| crystal | space group | method | remark | result | measured |
|---|---|---|---|---|---|
| CuSCN | Pbca | r²SCAN+rVV10 | - | calculated Eg^dir 2.64 eV | CuSCN (rhombohedral beta-CuSCN, R3m): smallest direct gap = 3.84 eV (film, UV-vis absorption) |
| YNiGe3 | Cmmm | vdW-DF3-opt2 | - | volume 17.9 A^3/atom | - |
| hcp Zn | - | r²SCAN | - | volume 14.5 A^3/atom | volume = 15.21 Å³/atom (diffraction) |
| YbAgGe | P-62m | LDA | - | lattice parameter a 6.903 Å; length of lattice vector c 4.169 Å | a = 7.05, c = 4.14 Å (ZrNiAl type, 298 K) |
| zircon TbVO₄ | - | B3LYP | - | lattice parameter a 7.216 Å; length of lattice vector c 6.339 Å | a = 7.177, c = 6.326 Å (powder) |
| trigonal EuCd₂P₂ | P3̄m1 | HSEsol | - | calculated bandgap 0.92 eV | band gap = 1.23 eV (4 K, infrared transmission edge) |
| Cs₂AgBiCl₆ double perovskite | Fm3̄m | HSE | - | calculated Eg^dir 3.92 eV | - |
| B2 HfRu | - | r²SCAN+rVV10 | - | lattice parameter a 3.220 Å | a = 3.225 Å (diffraction) |
| orthorhombic CsPbI₂Br | Pnma | rev-vdW-DF2 | - | formation energy from the elements -1.13 eV per atom | - |
| pyrite FeS₂ | - | BEEF-vdW | - | spin magnetic moment of Fe 0.00 μB | - |
| stibnite Sb₂S₃ | - | optB86b-vdW, Reuss's bound, as under hydrostatic pressure | - | incompressibility 28 GPa | bulk modulus = 26.9 GPa |
| stannite Cu₂ZnSnSe₄ | - | optB86b-vdW | without LO-TO splitting | top zone-centre optical mode 218 1/cm | Cu2ZnSnSe4 (I-4): highest zone-centre phonon = 236 cm⁻¹ (powder, Raman) |
| rocksalt ScN | - | BEEF-vdW | - | lattice parameter a 4.517 Å | a = 4.505 Å (NaCl type) |
| alpha-PbAlO(BO₃) | - | HSE | - | calculated bandgap 4.18 eV | - |
| Nowotny chimney-ladder Mn₁₅Si₂₆ | - | vdW-DF2 | - | spin magnetic moment of Mn 0.18 μB | - |
| tetragonal Tl₆SI₄ | P4/mnc | vdW-DF3-opt2 | - | volume 36.6 A^3/atom | volume = 36.69 Å³/atom (293 K, diffraction) |